First-principles data

Task: estimate the r2SCAN with independent particles and HSE06's gap, at long wavelengths result for BaCrO4 (space group Pnma, orthorhombic) (gap: HSE06, wavelength: 589, thickness: 500).
Answer: independent-particle refractive index in the long-wavelength limit 2.023 and long-wavelength birefringence in the independent-particle approximation 0.041
Measurements on BaCrO4 (Pnma) find a refractive index of 1.96 (hashemite, at 589 nm, orthorhombic).

Q: What does r2SCAN with independent particles and G0W0's gap, at long wavelengths give for Sc2HfO5 (space group Cmcm, orthorhombic) (gap: G0W0, wavelength: 355, thickness: 500)?
A: The independent-particle refractive index in the long-wavelength limit is 1.86 and the long-wavelength birefringence in the independent-particle approximation is 0.031.

Task: estimate the r2SCAN with independent particles and r2SCANh's gap, at long wavelengths result for Rb2Ti4O9 (space group C2/m, monoclinic) (gap: own, wavelength: 589, thickness: 500).
Answer: independent-particle refractive index in the long-wavelength limit 2.03 and long-wavelength birefringence in the independent-particle approximation 0.094

Q: What does r2SCAN+rVV10 with independent particles and HSE06's gap, at long wavelengths give for Ga2Se5 (space group I4/m, tetragonal) (gap: HSE06, wavelength: 800, thickness: 500)?
A: The independent-particle refractive index in the long-wavelength limit is 3.165 and the long-wavelength birefringence in the independent-particle approximation is 0.701.

Task: estimate the r2SCAN with independent particles and HSE06's gap, at long wavelengths result for Ruddlesden-Popper Ba2SnO4 (space group I4/mmm, tetragonal) (gap: HSE06, wavelength: 589, thickness: 500).
Answer: independent-particle refractive index in the long-wavelength limit 1.943 and long-wavelength birefringence in the independent-particle approximation 0.039

Task: estimate the r2SCAN with independent particles and G0W0's gap, at long wavelengths result for CaO (gap: G0W0, wavelength: 589, thickness: 500).
Answer: independent-particle refractive index in the long-wavelength limit 1.76 and long-wavelength birefringence in the independent-particle approximation 0.000
Measurements on it find a refractive index of 1.804 (extrapolated to infinite wavelength).

Task: estimate the r2SCAN with independent particles and G0W0's gap, at long wavelengths result for Mg4Te3Se (space group P-4m2, tetragonal) (gap: G0W0, wavelength: 589, thickness: 10000).
Answer: independent-particle refractive index in the long-wavelength limit 2.12 and long-wavelength birefringence in the independent-particle approximation 0.009

Task: estimate the r2SCAN with independent particles and HSE06's gap, at long wavelengths result for LuYO2(O2) (space group Cm) (gap: HSE06, wavelength: 589, thickness: 500).
Answer: independent-particle refractive index in the long-wavelength limit 1.91 and long-wavelength birefringence in the independent-particle approximation 0.123

Task: estimate the r2SCAN+U with independent particles and HSE06's gap, at long wavelengths result for Fe9O10 (space group P-1, triclinic) (gap: HSE06, wavelength: 589, thickness: 500).
Answer: independent-particle refractive index in the long-wavelength limit 2.31 and long-wavelength birefringence in the independent-particle approximation 0.187

Task: estimate the r2SCAN+rVV10 with independent particles and HSE06's gap, at long wavelengths result for NaZn(OH)3 (space group P42bc, tetragonal) (gap: HSE06, wavelength: 589, thickness: 500).
Answer: independent-particle refractive index in the long-wavelength limit 1.58 and long-wavelength birefringence in the independent-particle approximation 0.015

Q: What does r2SCAN+U with independent particles and HSE06's gap, at long wavelengths give for hexagonal FeInO3 (space group P63/mmc) (gap: HSE06, wavelength: 589, thickness: 200)?
A: The independent-particle refractive index in the long-wavelength limit is 2.11 and the long-wavelength birefringence in the independent-particle approximation is 0.029.

Task: estimate the r2SCAN+U with independent particles and r2SCAN+U's gap, at long wavelengths result for alpha-MnMoO4 (space group C2/m) (gap: own, wavelength: 589, thickness: 100).
Answer: independent-particle refractive index in the long-wavelength limit 2.15 and long-wavelength birefringence in the independent-particle approximation 0.037
As measured, it has a refractive index of 2.11 (mean index, strongly birefringent).

Task: estimate the r2SCAN with independent particles and G0W0's gap, at long wavelengths result for Zn3Ta2O8 (space group C2/c, monoclinic) (gap: G0W0, wavelength: 589, thickness: 500).
Answer: independent-particle refractive index in the long-wavelength limit 1.95 and long-wavelength birefringence in the independent-particle approximation 0.025

Task: estimate the r2SCAN with independent particles and r2SCANh's gap, at long wavelengths result for Sr3Ga2As4 (space group C2/c, monoclinic) (gap: own, wavelength: 1550, thickness: 500).
Answer: independent-particle refractive index in the long-wavelength limit 2.97 and long-wavelength birefringence in the independent-particle approximation 0.182

Task: estimate the r2SCAN with independent particles and r2SCANh's gap, at long wavelengths result for Sr3CdO4 (space group Pm-3m, cubic) (gap: own, wavelength: 589, thickness: 500).
Answer: independent-particle refractive index in the long-wavelength limit 2.02 and long-wavelength birefringence in the independent-particle approximation 0.000

Task: estimate the r2SCAN with independent particles and HSE06's gap, at long wavelengths result for Föppl-structure Li2O2 (gap: HSE06, wavelength: 589, thickness: 500).
Answer: independent-particle refractive index in the long-wavelength limit 1.64 and long-wavelength birefringence in the independent-particle approximation 0.323

Q: What does r2SCAN with independent particles and HSEsol's gap, at long wavelengths give for Ba2CdAsP (space group Cmc21) (gap: own, wavelength: 589, thickness: 500)?
A: The independent-particle refractive index in the long-wavelength limit is 3.04 and the long-wavelength birefringence in the independent-particle approximation is 0.036.

Q: What does r2SCAN with independent particles and HSE06's gap, at long wavelengths give for MgP4 (space group P21/c) (gap: HSE06, wavelength: 589, thickness: 500)?
A: The independent-particle refractive index in the long-wavelength limit is 3.02 and the long-wavelength birefringence in the independent-particle approximation is 0.213.

Task: estimate the r2SCAN with independent particles and HSE06's gap, at long wavelengths result for Mg2SnSe4 (space group Pnma) (gap: HSE06, wavelength: 532, thickness: 500).
Answer: independent-particle refractive index in the long-wavelength limit 2.50 and long-wavelength birefringence in the independent-particle approximation 0.187

Q: What does r2SCAN with independent particles and HSE06's gap, at long wavelengths give for RbPbIO6 (space group P6322, hexagonal) (gap: HSE06, wavelength: 589, thickness: 500)?
A: The independent-particle refractive index in the long-wavelength limit is 1.80 and the long-wavelength birefringence in the independent-particle approximation is 0.104.

Q: What does r2SCAN with independent particles and HSE06's gap, at long wavelengths give for calcite-type InBO3 (space group R-3c) (gap: HSE06, wavelength: 589, thickness: 500)?
A: The independent-particle refractive index in the long-wavelength limit is 1.789 and the long-wavelength birefringence in the independent-particle approximation is 0.078.
In experiments on InBO3 (R-3c), the refractive index is 1.7756 (at 589.3 nm, along c, minimum-deviation prism).

Q: What does r2SCAN with independent particles and HSE06's gap, at long wavelengths give for In2Ti2O7 (space group C2/m, monoclinic) (gap: HSE06, wavelength: 589, thickness: 500)?
A: The independent-particle refractive index in the long-wavelength limit is 1.974 and the long-wavelength birefringence in the independent-particle approximation is 0.057.

Q: What does r2SCAN with independent particles and r2SCANh's gap, at long wavelengths give for Tb4O4S3 (space group Amm2, orthorhombic) (gap: own, wavelength: 589, thickness: 500)?
A: The independent-particle refractive index in the long-wavelength limit is 2.311 and the long-wavelength birefringence in the independent-particle approximation is 0.465.

Q: What does r2SCAN with independent particles and r2SCANh's gap, at long wavelengths give for Cu2HgSiSeS3 (space group Cm, monoclinic) (gap: own, wavelength: 589, thickness: 500)?
A: The independent-particle refractive index in the long-wavelength limit is 2.801 and the long-wavelength birefringence in the independent-particle approximation is 0.117.

Task: estimate the r2SCAN with independent particles and HSE06's gap, at long wavelengths result for MgAl2O4 spinel (space group Fd-3m, cubic) (gap: HSE06, wavelength: 589, thickness: 500).
Answer: independent-particle refractive index in the long-wavelength limit 1.664 and long-wavelength birefringence in the independent-particle approximation 0.000
As measured, it has a refractive index of 1.72 (cubic spinel, ceramic).

Q: What does r2SCAN with independent particles and HSE06's gap, at long wavelengths give for 1:2 ordered perovskite Ba3CaNb2O9 (gap: HSE06, wavelength: 589, thickness: 500)?
A: The independent-particle refractive index in the long-wavelength limit is 2.07 and the long-wavelength birefringence in the independent-particle approximation is 0.027.

Task: estimate the r2SCAN+U with independent particles and HSE06's gap, at long wavelengths result for CuZnW2O8 (space group P1) (gap: HSE06, wavelength: 589, thickness: 100).
Answer: independent-particle refractive index in the long-wavelength limit 2.15 and long-wavelength birefringence in the independent-particle approximation 0.175

Q: What does r2SCAN with independent particles and HSE06's gap, at long wavelengths give for Zn3(AsO4)2 (space group P21/c) (gap: HSE06, wavelength: 589, thickness: 500)?
A: The independent-particle refractive index in the long-wavelength limit is 1.722 and the long-wavelength birefringence in the independent-particle approximation is 0.035.

Task: estimate the r2SCAN with independent particles and HSE06's gap, at long wavelengths result for perovskite YGaO3 (space group Pnma) (gap: HSE06, wavelength: 589, thickness: 500).
Answer: independent-particle refractive index in the long-wavelength limit 1.97 and long-wavelength birefringence in the independent-particle approximation 0.029

Task: estimate the r2SCAN with independent particles and G0W0's gap, at long wavelengths result for HfO2 (space group Pca21) (gap: G0W0, wavelength: 532, thickness: 500).
Answer: independent-particle refractive index in the long-wavelength limit 2.06 and long-wavelength birefringence in the independent-particle approximation 0.046
Experiment gives HfO2 (phase not stated) a refractive index of 1.95 (infrared).

Q: What does r2SCAN with independent particles and HSE06's gap, at long wavelengths give for cubic SrTiO3 (space group Pm-3m) (gap: HSE06, wavelength: 589, thickness: 500)?
A: The independent-particle refractive index in the long-wavelength limit is 2.23 and the long-wavelength birefringence in the independent-particle approximation is 0.000.
As measured, it has a refractive index of 2.409 (cubic, at 589 nm, synthetic). As measured, SrTiO3 (phase not stated) has a size of the birefringence of 0.0024 (single crystal, fully 18O-substituted, approximate low-temperature maximum, under 1.40 kV/cm along [110], rotating analyzer).

Task: estimate the r2SCAN with independent particles and HSEsol's gap, at long wavelengths result for Li2GeTe3 (space group Cmc21) (gap: own, wavelength: 589, thickness: 500).
Answer: independent-particle refractive index in the long-wavelength limit 2.62 and long-wavelength birefringence in the independent-particle approximation 0.174